{"compound": "tetragonal AgLi", "space_group": "I41/amd", "method": "PBEsol", "elastic stiffness coefficient c13 [GPa]": 50.29, "elastic stiffness coefficient c33 [GPa]": 82.05, "elastic stiffness coefficient c44 [GPa]": 35.19, "Poisson's ratio (Hill)": 0.328, "polycrystalline longitudinal sound velocity [km s⁻¹]": 3.619, "polycrystalline shear wave velocity [km s⁻¹]": 1.830}
{"compound": "alpha-elemental magnesium", "method": "PBEsol", "elastic stiffness coefficient c13 [GPa]": 20.71, "elastic stiffness coefficient c33 [GPa]": 69.50, "elastic stiffness coefficient c44 [GPa]": 18.72, "Poisson's ratio (Hill)": 0.274, "polycrystalline longitudinal sound velocity [km s⁻¹]": 6.019, "polycrystalline shear wave velocity [km s⁻¹]": 3.357, "expt.": "C13 = 21.7 GPa (single crystal, 298 K, adiabatic, ultrasonic pulse), C33 = 61.5 GPa (hexagonal, single crystal, 298 K, adiabatic), C44 = 16.4 GPa (hcp, single crystal), Poisson's ratio = 0.29 (isotropic), longitudinal speed of sound = 5800 m/s (typical value), transverse speed of sound = 3163 m/s, or 3.163 km/s (293 K)"}
{"compound": "RbO2", "space_group": "I4/mmm", "method": "PBEsol", "elastic stiffness coefficient c13 [GPa]": 4.91, "elastic stiffness coefficient c33 [GPa]": 81.54, "elastic stiffness coefficient c44 [GPa]": 1.13, "direction-averaged Drude plasma frequency [eV]": 2.121, "Drude ħω_p (ab-plane component) [eV]": 1.550, "Drude plasma energy ħω_p along the c axis [eV]": 2.948}
{"compound": "hexagonal Na (elemental sodium)", "space_group": "P63/mmc", "method": "r2SCAN", "elastic stiffness coefficient c13 [GPa]": 3.02, "elastic stiffness coefficient c33 [GPa]": 15.92, "elastic stiffness coefficient c44 [GPa]": 2.20, "direction-averaged Drude plasma frequency [eV]": 6.102, "Drude ħω_p (ab-plane component) [eV]": 6.110, "Drude plasma energy ħω_p along the c axis [eV]": 6.084, "expt.": "Na (Im-3m): plasma energy = 5.7 eV (Drude fit to optical data), plasma energy = 5.91 eV (from optical plasma edge, core polarisation neglected); Na (bcc, Im-3m): plasma energy = 5.71 eV (optical)"}